Calculated properties

DFT (r2SCAN) gives the orthorhombic In<sub>4</sub>RuSr(101) surface (space group Pmma) a WF of 3.46 eV.
hybrid DFT (HSE06) predicts that triclinic V<sub>5</sub>Al<sub>7</sub>LiS<sub>16</sub> (space group P1) has a theoretical band-gap energy of 2.66 eV.
DFT (LDA) gives hexagonal Rh<sub>3</sub>Ni<sub>3</sub>SrAs<sub>4</sub> (space group P-6m2) a shear elastic modulus of 67 GPa and a Young's modulus of 179 GPa.
DFT (r2SCAN) gives NaLaTi2O6 (space group Pmn21) a ΔE<sub>f</sub> of -3.31 eV per atom.
DFT (r2SCAN) gives tetragonal ZnBe<sub>8</sub>Cu<sub>2</sub>Pt (space group P-4m2) a volume of 9.3 Å³/atom.
r2SCAN+U gives orthorhombic Cu<sub>2</sub>La<sub>2</sub>O<sub>5</sub> (space group Pbam) a theoretical min. direct gap of 1.79 eV.
DFT (r2SCAN) gives monoclinic Ni<sub>9</sub>Fe<sub>3</sub>Mg<sub>2</sub>P<sub>7</sub> (space group P2<sub>1</sub>/m) a K<sub>0</sub> of 165 GPa.
HSEsol predicts that triclinic Be<sub>7</sub>ZnCu<sub>15</sub>RbGe<sub>8</sub>Te<sub>32</sub> (space group P1) has a ΔE<sub>f</sub> of -0.24 eV per atom.
DFT (r2SCAN) gives cubic PtNi<sub>7</sub> (space group Fm-3m) a shear elastic modulus of 98 GPa and a Young's modulus of 255 GPa.
the study of a defect (r2SCAN, against HSE06's band edges, with one trapped carrier's self-interaction removed) gives B replacing Si in tetragonal SiSe<sub>2</sub> (space group I-42d) a formation energy of the dopant with the Fermi level at midgap of 0.50 eV.
the study of a defect (r2SCAN, against HSE06's band edges) predicts that a H interstitial defect in orthorhombic GaBAs<sub>2</sub> (space group Pna2<sub>1</sub>) has a defect formation energy for a midgap Fermi level, minimized over the allowed atomic chemical potentials of 1.77 eV.
DFT (r2SCAN) predicts that rhombohedral CrAg<sub>3</sub>F<sub>6</sub> (space group R-3) has a K<sub>0</sub> of 62 GPa.
r2SCAN+rVV10 gives KMg2BiTe (space group Pnma) a volume of 33.3 Å³/atom.
DFT (r2SCAN) predicts that trigonal Cr<sub>2</sub>B<sub>9</sub>P<sub>13</sub> (space group P3m1) has a volume of 12.3 Å³/atom.
r2SCANh gives triclinic Ni<sub>9</sub>O<sub>14</sub> (space group P-1) a site magnetic moment (max.) of 1.60 μB, a magnetization of 0.00 T and an energy by which FM order is favored over the best competing order of -5 meV per magnetic atom.
DFT (r2SCAN) gives trigonal Nb<sub>2</sub>Mg<sub>4</sub>O<sub>9</sub> (space group P-3c1) a ΔE<sub>f</sub> of -3.00 eV per atom. When it is measured, the formation enthalpy is -4424 kJ/mol (powder, DSC heat of reaction of MgO with Nb2O5).
DFT (r2SCAN) predicts that the orthorhombic PdCuO<sub>3</sub>(021) surface (space group Cmmm) (slab: large) has an OOH adsorption energy using the regularized-restored SCAN (r²SCAN) functional of 3.38 eV.
hybrid DFT (HSE06) gives trigonal Zn<sub>2</sub>CaAs<sub>2</sub> (space group P-3m1) a theoretical min. direct gap of 1.32 eV and a theoretical E<sub>g</sub>^SOC of 1.19 eV.
DFT (r2SCAN) gives orthorhombic Hg<sub>2</sub>AgZr<sub>3</sub> (space group Cmmm) a site magnetic moment (max.) of 0.48 μB, a magnetization of 0.00 T, a spin polarization ratio at the Fermi energy (absolute value) of 0.00 % and an energy by which FM order is favored over the best competing order of -9 meV per magnetic atom.
hybrid DFT (HSE06) predicts that fluorite-type SnO<sub>2</sub> (space group Fm-3m) has a volume of 10.7 Å³/atom. When SnO2 (P42/mnm) is measured, the volume is 11.92 Å³/atom (diffraction).
DFT (r2SCAN) gives a He interstitial defect in orthorhombic Ga<sub>4</sub>Pt<sub>5</sub>Y<sub>2</sub> (space group Pnnm) a change in total magnetic moment of the cell on adding one He atom of 0.00 μB.
r2SCAN, from the Fermi surface predicts that monoclinic TiZr<sub>2</sub>Hf<sub>2</sub>C<sub>3</sub>N<sub>2</sub> (space group C2/m) has an average unscreened plasma frequency of 5.33 eV.
DFT (r2SCAN) predicts that orthorhombic FeMnNaO<sub>4</sub> (space group Pmmn) has a K<sub>0</sub> of 88 GPa.
DFT (r2SCAN) gives TiRhGe (space group Pnma) a mass per unit volume of 8.20 g/cm³, a signed distance to the hull of all other phases (positive above) of 13 meV atom⁻¹, a crystal binding energy relative to isolated atoms of 5.49 eV per atom and a Fermi-level density of states of 0.79 per eV per atom.